First-principles data

| Compound | Symmetry | System | Functional | Remark | Result | observed |
|---|---|---|---|---|---|---|
| In4B2As3Sb3 | P3m1 | - | TM | doubtful | DOS within ~0.4 eV of EF 0.221 states/eV per atom | - |
| LaRh2ZnIn2 | Cccm | - | PBEsol | - | cell volume per atom 19.8 Å³/atom | - |
| KAlC2O6 | R-3 | - | SevenNet-0 (machine-learned potential) | - | C44 16.40 GPa; νH 0.263; speed of sound (longitudinal, polycrystalline) 6.217 km s⁻¹; shear sound speed (polycrystalline) 3.525 km s⁻¹; ΘD (elastic) 512.1 K | - |
| ordered Sn0.25Si0.5Ge0.25 | Cm | - | HSE06 | - | ΔH_mix relative to Si3Ge (C2/m) and Sn3Ge (C2/m) 64.67 meV per atom | - |
| MgAg2SiSe4 | I-4 | keeping the MgAg2SiS4 lattice | LDA | - | calculated energy gap 1.59 eV | - |
| Gd3RbK2S6 | C2/m | - | SevenNet-l3i5 (machine-learned potential) | - | VRH shear modulus G 24.09 GPa; isotropic Young's modulus in the Voigt–Reuss–Hill (VRH) scheme 60.57 GPa; νH 0.257; speed of sound (longitudinal, polycrystalline) 4.200 km s⁻¹; shear sound speed (polycrystalline) 2.401 km s⁻¹; ΘD (elastic) 263.4 K | - |
| Sr2TlInBr5Cl | P1 | - | LDA | - | calculated energy gap 3.40 eV | - |
| Sc2SiTe | R-3m | +2% biaxial strain in the (10-10) plane | HSE03+SOC | - | cell volume per atom 23.6 Å³/atom | - |
| ordered Mg0.75Zn0.25O | Pmmm | (001) plane strained biaxially by -2.4% | vdW-DF2 | - | energy difference ΔE with respect to the unstrained lattice 12.53 meV per atom; average in-plane normal stress (+ tensile, − compressive) -8.406 GPa | - |
| ordered InP0.25As0.25Sb0.5 | R3m | - | r²SCAN | - | a-axis lattice constant 4.444 Å; lattice constant c 43.61 Å; ρ_calc 5.401 g cm⁻³; average nearest-neighbor distance 2.677 Å | - |
| Ga3AlN3P | R3m | - | r²SCAN | - | formation energy -0.57 eV per atom | - |
| 2H-GaP | - | (10-10) plane strained biaxially by +3.6% | GFN1-xTB (tight binding) | - | cell volume per atom 23.7 Å³/atom | unstrained GaP (F-43m): volume 20.24 Å³/atom (diffraction) |
| rutile VO2 | - | at 10 GPa | r²SCAN | without LO-TO splitting | highest-frequency Γ mode without LO–TO splitting 704 cm⁻¹ | VO2 (low-temperature phase, P21/c) at ambient pressure: highest zone-centre phonon 710 cm⁻¹ (infrared-active, E perpendicular to a_m, infrared spectroscopy) |
| BaCaNi | P2_1/m | - | GAM | - | cell volume per atom 36.2 Å³/atom | - |
| Ga2SiSe | I-42d | keeping the Ga2SiTe lattice | HSE06 | - | calculated energy gap 1.18 eV | - |
| Rb2CaCl2I2 | I4/mmm | (001) plane strained biaxially by +1% | r²SCAN | - | energy difference ΔE with respect to the unstrained lattice 1.150 meV per atom; average in-plane normal stress (+ tensile, − compressive) 0.468 GPa | - |
| Cu2GaFeTe4 | I-4 | - | r²SCAN | - | formation energy -0.20 eV per atom | - |
| Pb2SnS3 | Immm | - | HSE06 | - | formation energy -0.49 eV per atom | - |
| K2NiF4-type Sr2VO4 | - | (001) plane strained biaxially by +3% | r2SCAN+rVV10 | - | DOS within ~0.2 eV of EF 0.467 states/eV per atom; near-EF spin polarization 99.85 %; highest spin moment of any atom 0.993 Bohr magnetons | - |
| ScTiCo4 | F-43m | - | WC | - | DOS within ~0.2 eV of EF 1.116 states/eV per atom | - |
| V2Ni | Fmmm | - | optB86b-vdW | - | calculated energy gap 0.00 eV | - |
| C11b Ti2Pd | - | - | HSE06 | - | DOS within ~0.2 eV of EF 0.467 states/eV per atom; mean Fermi speed 5.651 10⁵ m/s | - |
| Au5SiP | P4/mmm | - | BLYP | - | formation energy 0.23 eV per atom | - |
| ordered PtSe1.5Te0.5 | P3m1 | uniaxial strain ∥ [1-100]: -1% | r2SCAN+D3(BJ) | - | strain averaged over the two transverse directions 0.548 % | - |